Simulation summary

Crystal, Symmetry, Case, Method, Remark, Result, observed
ThSi2-type BaGe2, "I4_1/amd, No. 141", compare: structure, RPBE, -, volume calculated with the RPBE functional 29.84 Å³ per atom; ΔE_f (RPBE) -0.488 eV atom⁻¹, volume 27.76 Å³/atom (diffraction)
GaNi2Sc, "Fm-3m, No. 225", compare: mixture, RPBE, -, volume calculated with the RPBE functional 14.27 Å³ per atom; ΔE_f (RPBE) -0.541 eV atom⁻¹, volume 13.67 Å³/atom (diffraction)
CsF5Rb4, "C2/m, No. 12", compare: mixture, RPBE, -, volume calculated with the RPBE functional 29.75 Å³ per atom; ΔE_f (RPBE) -2.536 eV atom⁻¹, -
Cu2O, "Pn-3m, No. 224", compare: mixture, RPBE, -, volume calculated with the RPBE functional 13.76 Å³ per atom; ΔE_f (RPBE) -0.337 eV atom⁻¹, "volume 12.97 Å³/atom (diffraction), formation enthalpy -168.6 kJ/mol, or -0.5825 eV/atom (cubic)"
L21 MgNi2Sb, -, compare: mixture, RPBE, -, volume calculated with the RPBE functional 15.25 Å³ per atom; ΔE_f (RPBE) -0.207 eV atom⁻¹, volume 13.84 Å³/atom (diffraction)
GeNbRh, "Pnma, No. 62", compare: elements, RPBE, -, volume calculated with the RPBE functional 15.92 Å³ per atom; ΔE_f (RPBE) -0.596 eV atom⁻¹, -
AlPt2Y, "P6_3/mmc, No. 194", compare: mixture, RPBE, -, volume calculated with the RPBE functional 19.35 Å³ per atom; ΔE_f (RPBE) -1.168 eV atom⁻¹, -
Tb3ScS6, R3, compare: structure, RPBE, 4f levels left out, volume calculated with the RPBE functional 25.43 Å³ per atom; ΔE_f (RPBE) -1.955 eV atom⁻¹, -
TlPb2CmTe4, "I4/mmm, No. 139", compare: mixture, RPBE, -, volume calculated with the RPBE functional 37.06 Å³ per atom; ΔE_f (RPBE) -0.670 eV atom⁻¹; maximum local magnetic moment (RPBE) 6.74 Bohr magnetons, -
CaF6Hf, "Fm-3m, No. 225", compare: unasked, RPBE, -, volume calculated with the RPBE functional 20.57 Å³ per atom; ΔE_f (RPBE) -3.805 eV atom⁻¹, -
Ta2CN2, P-3m1, compare: mixture, RPBE, -, volume calculated with the RPBE functional 15.69 Å³ per atom; ΔE_f (RPBE) -0.535 eV atom⁻¹, -
skutterudite CeFe4P12, -, compare: mixture, RPBE, -, volume calculated with the RPBE functional 14.13 Å³ per atom; ΔE_f (RPBE) -0.593 eV atom⁻¹, -